First-principles data

PbTe2 (Pa-3) by DFT-HSE06 -> calculated smallest direct band-gap energy Eg,dir 1.10 eV, calculated band gap with SOC 0.00 eV
rhombohedral MgCr2HfS6 (R3) by DFT-HSE06 -> calculated smallest direct band-gap energy Eg,dir 1.80 eV, calculated band gap with SOC 1.47 eV
anti-bixbyite calcium nitride by GW (G0W0 from r²SCAN) -> calculated smallest direct band-gap energy Eg,dir 2.24 eV, VBM quasiparticle weight Z 0.72, quasiparticle residue at the bottom of the conduction band 0.79 [experiment: band gap 1.55 eV (α, anti-bixbyite)]
monoclinic TlCa2AcTe4 (P2/m) by DFT-HSE06 -> calculated smallest direct band-gap energy Eg,dir 1.68 eV, calculated band gap with SOC 1.03 eV, calculated min. direct gap (incl. SOC) 1.64 eV
BiB3O6 (Pca21) by DFT-HSE06 -> calculated smallest direct band-gap energy Eg,dir 5.46 eV, calculated band gap with SOC 4.29 eV, calculated min. direct gap (incl. SOC) 4.34 eV [experiment: BiB3O6 (C2): band gap 4.55 eV (single crystal)]
trigonal SrMgZnF6 (P-31c) by DFT-HSE06 -> calculated smallest direct band-gap energy Eg,dir 7.86 eV, calculated band gap with SOC 7.85 eV
rhombohedral Sr14Sn3As12 (R3) by DFT-HSE06 -> calculated smallest direct band-gap energy Eg,dir 1.51 eV, calculated band gap with SOC 1.46 eV, calculated min. direct gap (incl. SOC) 1.48 eV
KTlHgSe2 (Pccm) by DFT-HSE06 -> calculated smallest direct band-gap energy Eg,dir 2.23 eV, calculated band gap with SOC 2.07 eV, calculated min. direct gap (incl. SOC) 2.10 eV
rhombohedral NaAg2AcCl6 (R3) by DFT-HSE06 -> calculated smallest direct band-gap energy Eg,dir 3.96 eV, calculated band gap with SOC 3.93 eV, calculated min. direct gap (incl. SOC) 3.93 eV
hexagonal cerium bromide (CeBr3) (P63/m) by DFT-HSE06 -> calculated smallest direct band-gap energy Eg,dir 4.34 eV
Rb3Fe(PO4)2 (C2/m) by DFT-HSE06 -> calculated smallest direct band-gap energy Eg,dir 3.44 eV
NaTlCoCl4 (P21/m) by DFT-HSE06 -> calculated smallest direct band-gap energy Eg,dir 4.37 eV, calculated band gap with SOC 4.32 eV
rhombohedral Pu2ClF4 (R-3m) by DFT-HSE06 -> calculated smallest direct band-gap energy Eg,dir 0.11 eV
monoclinic magnesium arsenate (Mg3(AsO4)2) (P21/c) by DFT-HSE06 -> calculated smallest direct band-gap energy Eg,dir 6.00 eV, calculated band gap with SOC 5.98 eV
BaLa4Ti4O15 (P3c1) by DFT-HSE06 -> calculated smallest direct band-gap energy Eg,dir 4.57 eV, calculated band gap with SOC 4.53 eV [experiment: BaLa4Ti4O15 (P-3c1): band gap 3.85 eV (powder, diffuse reflectance onset)]
monoclinic Na2CeYTe4 (P2/m) by DFT-HSE06 -> calculated smallest direct band-gap energy Eg,dir 1.95 eV